Formula, Space group, Case, Functional, Remark, Result, measured
V3Mo5, #123, P = 12 GPa, r2SCAN, "doubtful: the average over energy may be far from the value at the Fermi level itself, and can even change the other way", density of states N(E) averaged over approximately E_F ± 0.2 eV 0.519 states/eV per atom, -
Ra2AsI, #166, "uniaxial strain ∥ [11-20]: -3%, transverse dimensions constant", r2SCAN, -, strain-induced change in total energy 5.980 meV per atom; uniaxial normal stress (compression negative) -1.417 GPa, -
Mg2Sc2N2SO, #139, -, r2SCAN, doubtful: two programs disagree under PBEsol, "orientationally averaged electronic relative permittivity ε_r,∞ 6.970; long-wavelength index of refraction (isotropic average) 2.640", -
Mo4AlPt3, #38, -, PBEsol, without LO-TO splitting, highest phonon wavenumber at q = 0 (without LO–TO splitting) 325 cm-1, -
Mg2LaZn2, I4/mmm, -1% biaxial strain in the (110) plane, TM, doubtful: the cell isn't fully relaxed, volume 22.0 Å3/atom, -
V5Ru, Cmmm, -, HISS+SOC, -, theoretical band gap 0.00 eV, -
Pb3S2Se, #15, -2.4% isotropic strain within the (001) plane, r2SCAN, -, strain-induced change in total energy 8.252 meV per atom; mean in-plane normal stress in the tension-positive convention -2.037 GPa, -
NaScAg2Cl6, #146, "ε_biax = +1.5% in the (0001) plane, all other strains zero", r2SCAN, -, total (electronic + ionic) dielectric constant 10.0, -
Mg3Y2Zr, P4/mmm, -, PET-OMAD-S (machine-learned potential), -, volume 24.6 Å3/atom, -
rock-salt InAs, Fm-3m, +1% biaxial strain in the (001) plane, GFN1-xTB (tight binding), without LO-TO splitting, highest phonon wavenumber at q = 0 (without LO–TO splitting) 209 cm-1, unstrained InAs (F-43m): highest zone-centre phonon = 214.8 cm⁻¹
AlWN3, Ama2, -, GW (G₀W₀@HSE06), -, theoretical band gap 2.99 eV, -
Sb6S3Se2Te4, Cm, at 4.5 GPa, rVV10, -, lowest ω_opt(Γ) (< 0 if imaginary) 39.71 cm-1, -
Rb2HgF5, P4/mmm, on the lattice of Cs2HgF5, r2SCAN, -, theoretical band gap 0.00 eV, -
Sc3Cu2Zn, #123, -, r2SCAN, -, lowest ω_opt(Γ) (< 0 if imaginary) 104.1 cm-1, -
Ca2InGaP2, P4mm, at 3 GPa, HSE06, without LO-TO splitting, highest phonon wavenumber at q = 0 (without LO–TO splitting) 393 cm-1, -
Nb4Ru3Mo2, P-3m1, -, PBEsol+DMFT, -, long-time d-shell moment in the paramagnet (maximum over sites) 0.168 μ_B; instantaneous d-shell moment (maximum over sites) 1.728 μ_B; quasiparticle mass enhancement 1.150, -